Calculated properties

Formula; Space group; Case; Functional; Result; experiment
C14H12Cl6Si2; P-1, #2; biaxial ε∥ = +0.5%, (001) plane; B3LYP; theoretical lowest direct bandgap 5.629 eV; -
C17H10FN3O2; P-1, #2; at 4.5 GPa; rVV10; theoretical lowest direct bandgap 2.089 eV; -
LiScPb2O6; R3, #146; with the lattice vectors of LiTiPb2O6; r2SCAN; theoretical lowest direct bandgap 1.510 eV; -
Sc3Y2Ga2N7; R3m; +1.2% biaxial strain in the (0001) plane; HSE06; theoretical lowest direct bandgap 2.226 eV; -
Si; P43212; -; HSE06; "theoretical lowest direct bandgap 2.014 eV; median optical transition energy E_med 3.753 eV"; Si (Fd-3m): smallest direct gap = 3.37 eV (0 K, at Gamma point)
SeO3; P-421c; at 4 GPa; GW (G0W0 from r²SCAN); theoretical lowest direct bandgap 5.178 eV; -
ScGaCl6; C2, #5; -; r²SCAN+D3(BJ); theoretical lowest direct bandgap 3.822 eV; -
RbInI4O12; C2, #5; biaxial ε∥ = +0.5%, (001) plane; M06-HF; theoretical lowest direct bandgap 11.11 eV; -
Li2LaSbTe3S; Pm, #6; -; evGW@r²SCAN; theoretical lowest direct bandgap 2.250 eV; -
Li2MgTiS4; I-4, #82; -; HSE12s; theoretical lowest direct bandgap 3.880 eV; -
Ge4SPoTe2; Fmm2, #42; biaxially strained by +2.4% in the (001) plane, cell otherwise fixed; HSE06; "theoretical lowest direct bandgap 0.671 eV; strain energy Es 8.366 meV/atom; average in-plane stress (tensile positive) 1.959 GPa"; -
Ga5Al3Se5S3; P3m1, #156; at 1.5 GPa; TASK; theoretical lowest direct bandgap 2.585 eV; -
monoclinic AgCNS; -; -; GW (G0W0 from r²SCAN); theoretical lowest direct bandgap 4.087 eV; -
SrPb2SnTe4; P4/mmm, #123; -; HSE06; "theoretical lowest direct bandgap 1.229 eV; hole effective mass mh* harmonically averaged over directions 0.177 m0"; -
3R-silver gallate; -; +1.6% [0001] uniaxial strain, lateral dimensions fixed; DSH; theoretical lowest direct bandgap 3.660 eV; unstrained AgGaO2 (β, cristobalite structure, Pna21): band gap = 2.18 eV
seifertite (SiO2); Pbcn; -; DD-RSH-CAM; theoretical lowest direct bandgap 10.07 eV; SiO2 (P42/mnm): optical gap = 8.75 eV (single crystal, 290 K, optical absorption threshold)
BiPb2TaO6; I4/m, #87; -; r2SCAN; theoretical lowest direct bandgap 2.205 eV; -
indium pyrosilicate; P2_1/m, #11; +1.5% [100] uniaxial strain, lateral dimensions fixed; PBEsol; theoretical lowest direct bandgap 2.416 eV; -
MgSn3O4; I4mm, #107; -; HSE06+D3(BJ); "theoretical lowest direct bandgap 2.630 eV; hole effective mass mh* harmonically averaged over directions 1.464 m0"; -
BaGa2B2O7; Cmcm, #63; -; r²SCAN-L; theoretical lowest direct bandgap 4.419 eV; -
C4H6N2Te2Si; Pmmn, #59; at 1 GPa; DD-r²SCANH+SOC; theoretical lowest direct bandgap 4.505 eV; -
wolframite-type gallium orthotantalate; P2/c, #13; biaxial ε∥ = +2%, (010) plane; DD-RSH-CAM; theoretical lowest direct bandgap 6.455 eV; -
Cu2TiSe2Te; Imm2, #44; with the lattice vectors of Cu2SnSe2Te; HSE06; theoretical lowest direct bandgap 1.394 eV; -
AsGaO3; P4mm, #99; -; DD-RSH-CAM; theoretical lowest direct bandgap 3.867 eV; -